First-principles data

According to r2SCAN, NiCo₂Si₃P₆ [C2, #5] (under biaxial strain of +2.4% in the (010) plane) has a density of states within about 0.4 eV of the Fermi level of 0.474 states/eV per atom, an energy relative to the unstrained cell of 8.776 meV/atom and a mean in-plane stress, positive in tension of 3.607 GPa.

At the rev-vdW-DF2 level, SnHgSe2 [P63mc] shows a theoretical band gap of 0.43 eV.

At the PBEsol level, NiPtIrTa [I-4m2, #119] shows a resistivity times mean free path, ρλ (mean over directions) of 10.67 10⁻¹⁶ Ω m², a resistivity times mean free path, ρλ (in the basal plane) of 13.36 10⁻¹⁶ Ω m², a resistivity times mean free path, ρλ (along c) of 7.613 10⁻¹⁶ Ω m², a Poisson's ratio (Hill average) of 0.305, a longitudinal speed of sound in a polycrystal of 5.061 km/s and a transverse speed of sound in a polycrystal of 2.682 km/s.

According to r2SCAN, PdPtYLa [Amm2, #38] has a volume of 23.8 Å³ per atom.

At the HSE06 level, Ga3PAs2 [I-4m2] (+1.2% biaxial strain in the (001) plane) shows a theoretical band gap of 1.61 eV.

At the PBEsol level, MgScNO [P4/mmm] (at 12 GPa) shows a volume of 9.9 Å³ per atom.

According to PBEsol, Sn2SiGeO8 [I-4m2] has a volume of 11.1 Å³ per atom.

At the r²SCAN+rVV10 level, ReHf₂S₃Te₃ [P3m1, #156] shows a density of 7.561 g/cm³, a mean distance to the nearest neighbour of 2.624 Å, a lattice constant a of 3.715 Å, a lattice constant c of 18.78 Å and a mean distance from the Re site to its 6 nearest neighbours of 2.552 Å.

At the r²SCAN+SOC level, Nb₂CN [Pmma, #51] shows a volume of 10.9 Å³ per atom.

At the HSE06 level, Zn₂Nb [I4/mmm, #139] shows a lowest optical phonon at the zone centre (negative if imaginary) of 153.8 cm⁻¹.

At the r2SCAN level, TaAu4 [I4/m] shows a density of 18.60 g/cm³, a mean distance to the nearest neighbour of 2.832 Å, a lattice constant a of 6.390 Å, a lattice constant c of 4.237 Å and a mean distance from the Ta site to its 12 nearest neighbours of 2.889 Å.

According to PET-MAD-S 1.6 (machine-learned potential), ordered K₀.₅Na₀.₅Se₃At [R3, #146] (remark: without LO-TO splitting) has a highest zone-center phonon of 267 cm⁻¹.

According to r2SCAN, Cu₂BaGeS₄ [P3₁21, #152] (under biaxial strain of -0.8% in the (0001) plane) has a volume of 21.4 Å³ per atom. Experiment gives unstrained Cu2BaGeS4 (P31) a volume of 21.65 Å³/atom (diffraction).

At the PBEsol level, GaCd₂AgS₄ [I-42m, #121] (remark: doubtful) shows a mean electronic relative permittivity of 6.913, a mean lattice thermal conductivity at 300 K of 3.189 W/(m K), a lattice thermal conductivity across the c axis at 300 K of 3.282 W/(m K), a mean lattice thermal conductivity at 300 K with a single isotope of each element of 3.225 W/(m K) and a long-wavelength refractive index (mean over directions) of 2.629.

According to LDA, Sc2SSe2 [Immm] (remark: doubtful: the gap is so narrow that the bands may be crossed or inverted) has a theoretical band gap of 0.03 eV.

According to r2SCAN, LiAgAl2Se3Te [P1] has a lattice constant a of 5.992 Å, a lattice constant b of 6.119 Å, a lattice constant c of 6.935 Å, a density of 4.354 g/cm³ and a mean distance to the nearest neighbour of 2.481 Å.

According to HSE06, cubic SrGeO₃ has a formation energy of -2.26 eV per atom.

According to r2SCAN, ordered Hg₀.₂Zn₀.₈Te [I-4, #82] has a hole mass (harmonic mean over directions) of 0.194 m_e, a shear modulus (Hill average) of 22.50 GPa, a Young's modulus (Hill average) of 58.33 GPa, an elastic constant C11 of 72.41 GPa, an elastic constant C12 of 32.26 GPa and an elastic constant C13 of 38.15 GPa.

According to PET-OMat-S (machine-learned potential), Al₂S₂Se [I4₁md, #109] has a formation energy of -1.01 eV per atom.

According to DD-RSH-CAM, Sr₂TeBr₂ [R-3m, #166] (under uniaxial strain of +2.25% in the [0001] direction) has a theoretical band gap of 4.83 eV.

At the MACE-MPA-0+D3(BJ) (machine-learned potential) level, ordered In₀.₆Al₀.₄P₀.₄Sb₀.₆ [R3m, #160] (remark: without LO-TO splitting) shows a highest zone-center phonon of 382 cm⁻¹.

According to HSE06, Pt₂Au [P-3m1, #164] has a theoretical band gap of 0.00 eV.

According to AM05, La₄Se₃O₄ [Amm2, #38] (under biaxial strain of -2.4% in the (010) plane) (remark: doubtful) has an energy relative to the unstrained cell of 11.65 meV/atom.

According to PBEsol+D3(BJ), ordered In₀.₂₅Ga₀.₇₅Sb [P-4m2, #115] has a bulk modulus of 53 GPa.

According to r2SCAN, MgCaS₂ [Cmcm, #63] has an electron effective mass of 0.57 electron masses.

At the PET-MAD-S 1.6 (machine-learned potential) level, NiMnTaTi [F-43m, #216] (remark: without LO-TO splitting) shows a highest zone-center phonon of 256 cm⁻¹.

At the r2SCAN level, K4Rb2Au4BrCl [I-4m2] (remark: doubtful) shows a mean electronic relative permittivity of 4.574 and a long-wavelength refractive index (mean over directions) of 2.139.

At the MACE-MPA-0 (machine-learned potential) level, NiW₂ [I4/mcm, #140] shows a volume of 14.1 Å³ per atom.

At the GW (G0W0@r²SCAN) level, wurtzite BeSe [P63mc] (+3% shear strain between [1-100] and [11-20]) shows a theoretical band gap of 4.44 eV. As measured, unstrained BeSe (F-43m) has a band gap of 4.2 eV.

According to PBEsol, Cd₃PbSe₃S [Cm, #8] has a formation energy of -0.49 eV per atom.

At the TPSS level, In₄Rh₃ [Cmmm, #65] (remark: doubtful: it includes the strain energy of another functional's geometry) shows a formation energy of -0.39 eV per atom.

At the PBEsol level, AgRb₃Br₂ [I4/mmm, #139] shows an elastic constant C13 of 3.35 GPa, an elastic constant C33 of 27.55 GPa, an elastic constant C44 of 3.15 GPa, a Poisson's ratio (Hill average) of 0.292, a longitudinal speed of sound in a polycrystal of 2.328 km/s and a transverse speed of sound in a polycrystal of 1.262 km/s.